Simulation summary

When ordered Hf0.5Ti0.5N (space group P-6m2) is calculated with PBE (remark: doubtful: it includes the strain energy of another functional's geometry), the ΔH_f is -1.61 eV atom⁻¹. When La3YO6 (space group R-3) (-1% biaxial strain in the (0001) plane) is calculated with PBE, the energy relative to the unstrained structure is 1.811 meV per atom and the direction-averaged in-plane stress σ_ip (positive for tension) is -1.553 GPa. We ran HSE06@PBE on Cl4Zr (space group P2/c) and found that its calculated minimum vertical band gap is 5.198 eV. We ran PBE on rock-salt LuS (space group Fm-3m) and found that its ΔH_f is -1.86 eV atom⁻¹. As measured, LuS (Fm-3m) has a formation enthalpy of -416.6 kJ/mol (powder, 298 K, Knudsen effusion mass spectrometry with Gibbs-Duhem integration). When a sheet of As (+1% uniaxial strain in its plane, at right angles to a shortest lattice vector) is calculated with revTPSS, the electron affinity χ is 3.76 eV. We ran r2SCAN on ordered Sn0.25Ge0.75S (space group Pm) (remark: doubtful: it includes the strain energy of another functional's geometry) and found that its ΔH_f is -0.30 eV atom⁻¹. We ran PET-OMAD-S (machine-learned potential) on C2HfTa (space group P-3m1) and found that its volume is 12.1 Å³ per atom. We ran SevenNet-l3i5 (machine-learned potential) on IrNiCu4Ga4 (space group P4mm) (-0.75% uniaxial strain along [001]) and found that its energy relative to the unstrained structure is 0.177 meV per atom and its σ (uniaxial, tension positive) is -0.575 GPa. When Cd2SSe (space group P4/nmm) is calculated with LDA (remark: doubtful: it includes the strain energy of another functional's geometry), the ΔH_f is -0.50 eV atom⁻¹. When ZrO2 (space group P42/nmc) (+1% uniaxial strain along [110]) is calculated with PBEsol, the CBM effective mass is 0.75 m_0. When zinc-blende AlAs (space group F-43m) (+4.5% uniaxial strain along [001]) is calculated with PBE, the minimum optical phonon frequency ω_min at the Γ point (imaginary modes negative) is 336.9 cm⁻¹ and the one-third of the trace of the high-frequency dielectric tensor is 9.826. Experimentally, unstrained AlAs (zincblende, F-43m) has an electronic permittivity of 8.16. We ran PBE on BFePd (space group Cm) (on the lattice of FeNiB) and found that its avg. NN distance r_NN is 2.060 Å and its average Pd-site bond length (15 nearest neighbors) is 2.496 Å. We ran rigid-ion Morse (force field) on ordered Ba0.5Ca0.5TiO3 (space group Pmm2) (+4.5% uniaxial strain along [010]) (remark: doubtful) and found that its volume is 12.3 Å³ per atom. We ran PBE on ordered Hf0.5Zr0.5Mo2 (space group F-43m) (-3% uniaxial strain along [001], other dimensions held) and found that its average DOS within approximately ±0.2 eV of the Fermi level is 0.536 states/eV per atom, its energy relative to the unstrained structure is 15.21 meV per atom and its σ (uniaxial, tension positive) is -8.818 GPa. When TaNbW2 (space group C2/m) (C2/m order with 44% unlike pairs) is calculated with revPBE (remark: doubtful: it includes the strain energy of another functional's geometry), the ΔE relative to the P2/m configuration is -3.970 meV per atom. We ran PBE+D3(BJ) on AgInO2 (space group P4mm) and found that its density ρ is 7.486 g/cm^3, its avg. NN distance r_NN is 2.202 Å, its unit cell dimension a is 4.077 Å, its lattice parameter c is 3.398 Å and its average Ag-site bond length (4 nearest neighbors) is 2.454 Å. We ran r2SCAN on CaGeMoO6 (space group P312) (on the lattice of SrGeMoO6) and found that its calculated band gap is 2.24 eV. When S8TaW (space group P422) is calculated with PET-OMat-S (machine-learned potential), the C44 is 38.23 GPa. When PtSeTe (space group P3m1) is calculated with PBE+D3(BJ), the volume is 21.8 Å³ per atom. When Ce3HfO8 (space group P4/mmm) is calculated with SevenNet-l3i5 (machine-learned potential), the ΔH_f is -3.42 eV atom⁻¹. We ran PBE+U on Al4Cr3NaO12 (space group R-3) and found that its volume is 9.4 Å³ per atom. We ran PBE on an ultrathin sheet of S2Se4V3 and found that its average DOS within approximately ±0.2 eV of the Fermi level is 0.555 states/eV per atom, its spin polarisation in the vicinity of the Fermi level is -7.63 % and its largest on-site spin moment is 0.476 Bohr magnetons. When C5Si3W2 (space group I-4m2) is calculated with PBEsol, the ΔH_f is 0.19 eV atom⁻¹. We ran PBEsol on FeMnTe2 (space group P-3m1) (-1% biaxial strain in the (0001) plane) and found that its perpendicular strain ε_⊥ along the (0001) normal is 0.827 %.